Calculated properties

According to MACE-MPA-0 (machine-learned potential), Ag4Zn2SiGeSe4Te4 in C2, No. 5 has a G_VRH of 12.45 GPa, a Young's modulus (Voigt–Reuss–Hill average) of 33.84 GPa, a Poisson's ratio (Hill) of 0.360, a polycrystalline longitudinal elastic wave velocity vl of 3.220 km s⁻¹, an isotropic aggregate VS of 1.508 km s⁻¹ and a Debye temperature derived from elastic moduli of 166.0 K.

At the r²SCAN level, Ge5Si5C2 in Cm, No. 8 (+0.8% uniaxial strain along [010]) shows an a-axis lattice constant of 19.07 angstrom, a b-axis lattice constant of 3.667 angstrom, a c-axis lattice parameter of 6.420 angstrom, a D_calc of 4.130 g/cm³, an avg. NN distance rNN of 2.145 angstrom and a shortest center-to-vertex distance in the Si coordination polyhedron of 1.976 angstrom.

At the HSE03 level, Ge4SeTe3 in Pmc2_1, No. 26 (+3% biaxial strain in the (001) plane) shows a calculated band gap Eg of 0.7 eV.

According to GGA-PBEsol, Pt2Ni3 in I4/mmm has a D_calc of 15.18 g/cm³, an avg. NN distance rNN of 2.537 angstrom, an a-axis lattice constant of 2.659 angstrom, a c-axis lattice parameter of 17.52 angstrom and an average nearest-neighbor distance at the 12-coordinate Ni site of 2.586 angstrom.

At the HSE06+D3 level, C6H10INPbS2 in P-1, No. 2 shows a calculated band gap Eg of 3.8 eV.

According to PBEsol+DMFT, IrNi6Cu5 in Immm has a maximum PM-phase persistent d-shell moment of 0.239 μ_B, a maximum equal-time d-shell moment of 1.017 μ_B and a quasiparticle mass enhancement 1/Z of 1.728.

At the SCAN+rVV10 level, Zr2BiAs in R-3m shows a ΔHf of -0.9 eV atom⁻¹.

According to OFR2, ruthenium bismuth oxide (Ru2BiO6) in P-31m, No. 162 (+1% biaxial strain in the (0001) plane) has a total energy per atom referenced to zero strain of 1.681 meV/atom and an average in-plane stress (σxx + σyy)/2 (tensile > 0) of 2.133 GPa.

According to BLYP, Ba3Ge2Si2 in Immm has a density of states within about 0.2 eV of the Fermi energy of 0.544 states/eV per atom.

At the r2SCAN+SOC level, MnPt9Au2 in P4/mmm (+0.75% biaxial strain in the (100) plane) shows a density of states within about 0.4 eV of the Fermi energy of 0.834 states/eV per atom, a maximum spin magnetic moment on a single atom of 4.000 μ_B and a largest magnitude of the atomic orbital moment μL of 0.018 μ_B.

According to mTASK, beta-krypton difluoride in P4_2/mnm, No. 136 (at 2 GPa) (remark: doubtful) has an electron band mass of 1.53 m₀.

In experiments on UBi (Fm-3m), the ordered moment is 3 μB (for U). At the rVV10 level, CsCl-type uranium monobismuthide shows a single-crystal elastic constant C12 of 52.46 GPa, a single-crystal elastic constant C44 of 22.90 GPa, a maximum spin magnetic moment on a single atom of 2.654 μ_B, a Poisson's ratio (Hill) of 0.346, a polycrystalline longitudinal elastic wave velocity vl of 2.806 km s⁻¹ and an isotropic aggregate VS of 1.361 km s⁻¹.

According to HSE, AuRhGeS4 in Imma, No. 74 (-1.5% biaxial strain in the (100) plane) has a calculated minimum vertical band gap of 1.506 eV, a total energy per atom referenced to zero strain of 5.075 meV/atom and an average in-plane stress (σxx + σyy)/2 (tensile > 0) of -2.919 GPa.

According to MACE-MPA-0+D3(BJ) (machine-learned potential), KH2OCl in Pmma, No. 51 has a bulk elastic modulus of 17 GPa.

At the r²SCAN level, intermetallic V3Mn5Co3Zn in P3m1, No. 156 (remark: doubtful: it includes the strain energy of another functional's geometry) shows a ΔHf of 0.1 eV atom⁻¹.

According to PBE0, Cs4Ca4AsPSb2 in Aem2, No. 39 has a calculated band gap Eg of 2.9 eV.